Within HSE06@PBE, rhombohedral MoS<sub>2</sub> is found to have a calculated lowest direct bandgap of 2.385 eV.
In experiments on ZrSSe (alloy, P-3m1), the band gap is 1.32 eV (optical absorption). ZrSSe (P3m1, trigonal) was studied in PBE+D3(BJ), where its calculated VBM–CBM gap equals 0.42 eV.
Bi<sub>2</sub>Mn<sub>2</sub>O<sub>3</sub>Se<sub>2</sub> (I4/mmm, tetragonal) (+1% uniaxial strain parallel to [100]) was studied in PBE (remark: not the ground state), where its magnetization M equals 1.00 μ_B/atom.
Within PBEsol, BaSnHf2O6 (Pmm2) (+1.6% biaxial strain in the (001) plane, other dimensions held) is found to have a strain-induced change in total energy of 7.420 meV/atom and a half-trace of the in-plane stress tensor (compression negative) of 5.446 GPa.
CrGaF5 (Immm) (+4.5% biaxial strain in the (010) plane, other dimensions held) was studied in PBEsol, where its magnetization M equals 0.57 μ_B/atom.
Within r²SCAN, a sheet of GaS (+1.2% biaxial strain in its plane) is found to have an E<sub>vac</sub> − E<sub>VBM</sub> of 6.44 eV.
Within LDA, GeSiS4 (P-4m2) is found to have a polycrystalline shear modulus in the Voigt-Reuss-Hill approximation of 19.84 GPa, a Hill-averaged Young's modulus of 50.80 GPa, a C<sub>11</sub> of 166.8 GPa, a C<sub>12</sub> of -1.07 GPa and a C<sub>13</sub> of 15.58 GPa.
Within PBEsol, CdSnO<sub>3</sub> (R32, rhombohedral) (-1.5% (0001) biaxial strain) (remark: without LO-TO splitting) is found to have a highest-frequency Γ mode without LO–TO splitting of 629 cm⁻¹.
Heusler TiFe2Sn (Fm-3m) (-2.4% biaxial strain in the (001) plane) was studied in PBEsol, where its lowest zone-center optical phonon frequency (negative if imaginary) equals 223.5 cm⁻¹.
Within r²SCAN+D3(BJ), ordered Zr<sub>0.8</sub>Hf<sub>0.2</sub>Se<sub>2</sub> (Immm, orthorhombic) is found to have a density of states N(E) averaged over approximately E<sub>F</sub> ± 0.4 eV of 0.474 states/eV per atom.
Within SevenNet-l3i5+D3(BJ) (machine-learned potential), Sr<sub>3</sub>HfTiO<sub>7</sub> (I4mm, tetragonal) (+1.2% (001) biaxial strain) is found to have a strain-induced change in total energy of 3.589 meV/atom and a half-trace of the in-plane stress tensor (compression negative) of 3.359 GPa.
Within PET-OMat-S (machine-learned potential), SbFeNi<sub>2</sub>O<sub>6</sub> (R3, rhombohedral) is found to have a C<sub>44</sub> of 75.28 GPa.